## CaAu2AgZn2 [P-3m1], -3% biaxial strain in the (0001) plane
BEEF-vdW results
volume: 20.0 Å³ per atom

## PNO [Cc]
vdW-DF-C09 results
volume: 11.8 Å³ per atom

## tetragonal Co2Ge2Zr [I4/mmm], +1.6% (110) biaxial strain
r2SCAN+rVV10 results
volume: 14.6 Å³ per atom

## BaMg2P2O8 [P-3]
WC results
volume: 15.2 Å³ per atom

## rhombohedral CsScSe2 [R3m]
r²SCAN results
volume: 29.4 Å³ per atom

## rhombohedral Ba2OS [R-3m]
PET-OMat-S (machine-learned potential) results
volume: 27.4 Å³ per atom

## cubic AgLi7O4 [P-43m]
r²SCAN results
volume: 9.3 Å³ per atom

## monoclinic Ag2La2O5 [C2/m]
SevenNet-l3i5 (machine-learned potential) results
volume: 15.7 Å³ per atom

## tetragonal CaIr2Ti2 [I4/mmm]
HSE12s results
volume: 19.2 Å³ per atom

## tetragonal Cu2IrNi [P4mm]
r²SCAN results
volume: 12.0 Å³ per atom

## ScAl2N3 [Immm]
r²SCAN results
volume: 9.4 Å³ per atom

## Zr4AsC2S [P-6m2]
r²SCAN results
volume: 16.0 Å³ per atom

## WPt5 [P-62m], +3% uniaxial strain along [1-100]
r²SCAN results
volume: 15.4 Å³ per atom

## monoclinic CoIr2Ni [C2/m], uniaxial strain ∥ [100]: +0.75%
PBEsol results
volume: 12.5 Å³ per atom

## CaMo2O4 [Cmcm]
HSE06 results
volume: 11.1 Å³ per atom

## orthorhombic AsMoSb [Cmc21]
HSE06 results
volume: 19.0 Å³ per atom

## monoclinic ordered CaGeTe1.5Se0.5 [Pm]
PET-MAD-S 1.6 (machine-learned potential) results
volume: 29.0 Å³ per atom

## monoclinic ordered Zr0.5Ti0.5S2Br2 [C2]
MACE-MPA-0+D3(BJ) (machine-learned potential) results
volume: 24.7 Å³ per atom

## orthorhombic BaS3 (barium trisulfide) [Aea2], uniaxial strain ∥ [010]: -2.4%
r²SCAN results
volume: 28.6 Å³ per atom
experiment: unstrained BaS3 (P21212): volume 24.16 Å³/atom (diffraction)

## trigonal AcO6ScTe [P312]
PBEsol+D3(BJ) results
volume: 14.3 Å³ per atom

## tetragonal MoNNb [P4/nmm]
r2SCAN+SOC results
volume: 12.4 Å³ per atom

## cubic Nb4Rh4SbSn3 [P-43m], +1% (111) biaxial strain
PBEsol results
volume: 19.4 Å³ per atom

## tetragonal NiPd2Sc3 [P4/mmm], uniaxial strain ∥ [110]: -3%
r²SCAN results
volume: 16.9 Å³ per atom

## GeSiO4 [Cmmm], -1% biaxial strain in the (001) plane
PET-MAD-S 1.6 (machine-learned potential) results
volume: 8.4 Å³ per atom